DFT results

compound; symmetry; case; functional; remark; result; experiment
tetragonal ordered CuS₀.₅Te₀.₅; P4̄m2; biaxial ε_∥ = +0.8%, (100) plane; MACE-MPA-0 (machine-learned potential); -; "strain energy per atom 0.572 meV atom⁻¹; mean in-plane stress (negative in compression) 0.523 GPa"; -
Cd4HgSeTe4; I-4m2; -; PBEsol; -; "elastic stiffness constant C33 53.37 GPa; elastic stiffness constant C44 19.96 GPa; Hill-averaged Poisson ratio 0.352; longitudinal sound velocity v_l (polycrystalline) 3.159 km s⁻¹; v_t (polycrystal) 1.511 km s⁻¹; Θ_D (elastic) 157.8 K"; -
trigonal AsGa₂N; P3m1; biaxial ε_∥ = -0.5%, (0001) plane; HISS; -; calculated E_g 0.00 eV; -
tetragonal SeTa₂; P4/nmm; -; SCAN+rVV10; -; atomic volume 18.7 Å3/atom; volume 18.67 Å³/atom (diffraction)
orthorhombic AsCa₂CdSb; Cmc2₁; -; LDA; -; atomic volume 26.1 Å3/atom; -
trigonal AgF₆KPb; P312; -; HSE06; -; electron effective mass 0.88 m0; -
orthorhombic Ni₂Sc₂Sn; Cmmm; -; HSE06; -; calculated E_g 0.00 eV; -
orthorhombic NiPdV₄; Cmmm; +3% (001) biaxial strain, out-of-plane dimension fixed; HSE06; without LO-TO splitting; highest-frequency Γ mode without LO–TO splitting 296 1/cm; -